Simulation summary

Crystal & Symmetry & System & Method & Remark & Result & experiment \\
\hline
monoclinic Cu$_{3}$RbS$_{2}$ & C2/m, no. 12 & - & PBEsol & - & ΔH$_{f}$ -0.5 eV atom⁻¹ & - \\
monoclinic AlInS$_{2}$ & C2/c, no. 15 & - & r2SCAN & - & bulk elastic modulus 22 GPa & - \\
Ni5AuSn2 & Amm2 & - & r2SCAN & - & e-ph coupling constant 0.205; electronic mean free path at T = 300 K 9.789 nm & - \\
cubic AlCuMgPt & F$\bar{4}$3m, no. 216 & - & rVV10 & - & ΔH$_{f}$ -0.6 eV atom⁻¹ & - \\
Ti6PdAu & Pm-3 & - & MS2 & - & D(E) averaged from about 0.2 eV below to about 0.2 eV above E$_{F}$ 1.158 states/eV per atom & - \\
monoclinic Cs$_{2}$SnTe$_{4}$Zn$_{2}$ & C2/m, no. 12 & - & r2SCAN & doubtful & electron band mass 0.35 m₀ & - \\
M-yttrium orthotantalate & C2/c, no. 15 & - & r2SCAN & - & bulk elastic modulus 164 GPa & - \\
zircon scandium orthovanadate & - & - & HSE06 & without LO-TO splitting & maximum zone-center phonon frequency (no LO-TO splitting) 963 1/cm & highest zone-centre phonon 914.2 cm⁻¹ (powder, Raman) \\
cubic cadmium monoxide (CdO) & Fm$\bar{3}$m, no. 225 & +0.8% biaxial strain parallel to (001) & LAK & - & cell volume per atom 14 Å^3/atom & unstrained CdO (Fm-3m): volume 12.95 Å³/atom (diffraction) \\
monoclinic AgBr$_{5}$Pb$_{2}$ & C2/c, no. 15 & at p = 2 GPa & PBEsol0+SOC & - & calculated minimum direct band gap 3.043 eV & - \\
ScNbV2P2 & I4mm & - & r2SCAN+SOC & - & ΔH$_{f}$ -1.1 eV atom⁻¹ & - \\
monoclinic bismuth sulphide (Bi$_{2}$S$_{3}$) & P2$_{1}$/c, no. 14 & - & PET-OMat-S+D3(BJ) (machine-learned potential) & without LO-TO splitting & maximum zone-center phonon frequency (no LO-TO splitting) 301 1/cm & - \\
hexagonal Ba$_{2}$BiLi$_{2}$Sb & P$\bar{6}$m2, no. 187 & - & SG4 & doubtful & average electronic part of the relative permittivity 12.28; orientationally averaged refractive index in the long-wavelength limit 3.503 & - \\
orthorhombic perovskite lanthanum gallium oxide & - & sheared by +3.6% between the [100] and [010] axes & r2SCAN & doubtful & E(ε) − E(0) 3.372 meV/atom; τ 2.486 GPa & - \\
wurtzite BeO & P63mc & - & SG4 & - & ε(0) 7 & static permittivity 6.8 (ceramic, at 1 MHz) \\
tetragonal dipotassium monosulfide (K$_{2}$S) & P4$_{2}$/mnm, no. 136 & - & PBEsol & - & cell volume per atom 40 Å^3/atom & K2S (Fm-3m): volume 33.65 Å³/atom (diffraction) \\
monoclinic CsI$_{3}$Pd & C2/m, no. 12 & - & v2-sregTM & doubtful & electron band mass 3.63 m₀ & - \\
hexagonal AlB$_{8}$Cd$_{3}$ & P6/mmm, no. 191 & - & PBEsol & - & cell volume per atom 10 Å^3/atom & - \\
cubic InNiRuZr & F$\bar{4}$3m, no. 216 & - & HSE06 & - & cell volume per atom 16 Å^3/atom & - \\
orthorhombic CNbTa & Fmmm, no. 69 & - & MS1 & - & ΔH$_{f}$ -0.1 eV atom⁻¹ & - \\
KTlZn2F6 & Fm-3m & - & r2SCAN & - & ΔH$_{f}$ -2.6 eV atom⁻¹ & - \\
hexagonal In$_{2}$LaNi$_{4}$Sc & P$\bar{6}$m2, no. 187 & - & r2SCAN+rVV10+SOC & - & D(E) averaged from about 0.2 eV below to about 0.2 eV above E$_{F}$ 0.647 states/eV per atom & - \\
rhombohedral AsBeCs$_{2}$PRb$_{2}$ & R3m, no. 160 & - & BEEF-vdW & - & electron band mass 0.29 m₀ & - \\
cubic Ag$_{3}$Br$_{4}$Cs & Pm$\bar{3}$m, no. 221 & - & B1WC & - & calculated E$_{g}$ 2.1 eV & - \\
orthorhombic iron monoaluminide (FeAl) & Imma, no. 74 & at p = 2 GPa & r2SCAN & - & maximum first-shell bond length around iron 3.122 angstrom; volumetric strain -1.413 % & - \\
BaNi3 & R-3m & - & HSE06 & doubtful: the cells may be in different spin or electronic states, so their differences needn't come from the stated change & cell volume per atom 19 Å^3/atom & - \\
trigonal Al$_{3}$CuRu$_{2}$ & P3m1, no. 156 & - & HSE06 & - & D(E) averaged from about 0.2 eV below to about 0.2 eV above E$_{F}$ 0.464 states/eV per atom & - \\
CaSn2O5 & C2/c & - & rigid-ion Morse (force field) & - & lowest zone-centre optic mode frequency (negative when imaginary) -123.4 1/cm & - \\
rhombohedral Ag$_{3}$Cl$_{6}$Sc & R$\bar{3}$, no. 148 & - & r2SCAN+D3(BJ)-ATM & - & cell volume per atom 23 Å^3/atom & - \\
orthorhombic copper indium disulfide (CuInS$_{2}$) & Pmn2$_{1}$, no. 31 & - & PBEsol & - & lowest zone-centre optic mode frequency (negative when imaginary) 52.65 1/cm; orientation-averaged phonon thermal conductivity at 300 K 5.756 W/m·K; orientation-averaged phonon thermal conductivity at 300 K for isotopically pure material 5.779 W/m·K & CuInS2 (chalcopyrite, I-42d): thermal conductivity 0.037 W/(cm K) \\
rhombohedral PRbSn & R3m, no. 160 & - & PBEsol & - & hole eff. mass (directional harmonic avg.) 0.273 m₀; Hill-averaged shear modulus G$_{H}$ 19.67 GPa; Young's modulus (Voigt–Reuss–Hill average) 48.72 GPa; elastic stiffness constant C$_{11}$ 64.47 GPa; elastic stiffness constant C$_{12}$ 19.68 GPa & - \\
tetragonal CuIn$_{2}$LiTe$_{4}$ & I$\bar{4}$, no. 82 & - & LDA & - & ΔE$_{mix}$ vs. I$\bar{4}$2d CuInTe$_{2}$ and I$\bar{4}$2d LiInTe$_{2}$ 4.948 meV/atom; maximum zone-centre vibrational frequency of the computational cell 376.2 1/cm & - \\